Simulation summary

formula & symmetry & system & functional & remark & atomic volume [Å³/atom] & measured \\
\hline
TaNbRu4Pt2 & I4/mmm & - & GGA-PBEsol & - & 14.5 & - \\
Sr4SbBiO & I4mm, No. 107 & - & optPBE-vdW & - & 31.8 & - \\
In2Al5P3As4 & R3m & - & GFN1-xTB (tight binding) & - & 22.8 & - \\
Ag2ZnSiSe4 & Pmn21, No. 31 & - & PET-OMat-S+D3(BJ) (machine-learned potential) & - & 23.8 & - \\
zinc-blende BeO & - & 8 GPa & WC & - & 6.6 & BeO (P63mc) at ambient pressure: volume = 6.90 Å³/atom (diffraction) \\
Y2O2Se & P-3m1 & +1.2% biaxial strain in the (0001) plane & r²SCAN & - & 17.6 & - \\
ordered Mo0.5W0.5SSe & Cm, No. 8 & - & GFN1-xTB (tight binding) & doubtful: it relaxed to a cell whose proportions differ from the given one's by over 8% & 18.1 & - \\
CaZnOTe & P63mc, No. 186 & - & HSE & - & 21.6 & - \\
ScGeS & P4/nmm, No. 129 & - & HISS & - & 18.0 & - \\
ordered Mg0.2Hg0.8Se0.2Te0.8 & Imm2, No. 44 & 4 GPa & GGA-PBEsol & - & 30.4 & - \\
AlVGe & P4/nmm & - & GGA-PBEsol & - & 15.2 & - \\
ordered RbTa0.5Nb0.5S3 & Imm2, No. 44 & - & TM & doubtful: the cells may differ in a second way, such as a distortion that only some of them made, so their differences needn't come from the stated change & 26.3 & - \\